First-principles data

In3P2As [Pmm2], under biaxial strain of -1% in the (001) plane by r2SCAN meta-GGA -> volume 26 Å³/atom
ordered GeS0.5Se0.5 [R-3m] by rev-vdW-DF2 -> volume 22 Å³/atom
MnV3Zr2 [R-3m] by DFT (PBEsol) -> volume 15 Å³/atom
RbCdBr3 [Pm-3m] by rSCAN -> volume 33 Å³/atom
rutile RuO2 by SevenNet-0 (machine-learned potential) -> volume 11 Å³/atom [experiment: volume 10.46 Å³/atom (diffraction)]
BiScO2Se [I4mm] by MACE-MPA-0 (machine-learned potential) -> volume 17 Å³/atom
pilsenite (Bi4Te3), under biaxial strain of +3% in the (0001) plane by DFT (PBE) -> volume 37 Å³/atom [experiment: unstrained Bi4Te3 (R-3m): volume 34.22 Å³/atom (diffraction)]
In2GaP2As [Imm2], +1.5% biaxial strain in the (001) plane by WC -> volume 25 Å³/atom